Th2MnAl4 in Cmcm was studied in PBE, where its highest magnetic moment on any atom equals 2.97 μB, its magnetisation μ<sub>0M</sub> equals 0.00 T, its unsigned degree of spin polarisation at E<sub>F</sub> equals 0.0 % and its energy of the lowest non-ferromagnetic order relative to the ferromagnetic state equals -30 meV per magnetic atom.

cubic AuSn<sub>2</sub> in Pa-3 was studied in r²SCAN, where its volume equals 25.1 Å^3/atom. As measured, AuSn2 (Pbca) has a volume of 23.88 Å³/atom (diffraction).

Within r2SCAN+rVV10, triclinic CuMnO<sub>3</sub> in P-1 is found to have an enthalpy of formation of -1.56 eV atom⁻¹.

Li7N2F in Cm was studied in PBEsol, where its volume equals 9.1 Å^3/atom.

cubic Sc<sub>2</sub>Rh<sub>6</sub>B in Fm-3m was studied in r²SCAN, where its volume equals 14.0 Å^3/atom.

CoF4 in I4/m was studied in r2SCAN+U, where its volumetric mass density equals 3.56 g/cm^3 and its energy relative to the most stable decomposition products equals 65 meV/atom.

tetragonal MnCrAsO<sub>6</sub> in P-42<sub>1</sub>m was studied in r2SCAN+U, where its calculated min. direct gap equals 0.48 eV.

Within r²SCAN, cubic YAu<sub>2</sub>Sn in Fm-3m is found to have an enthalpy of formation of -0.70 eV atom⁻¹.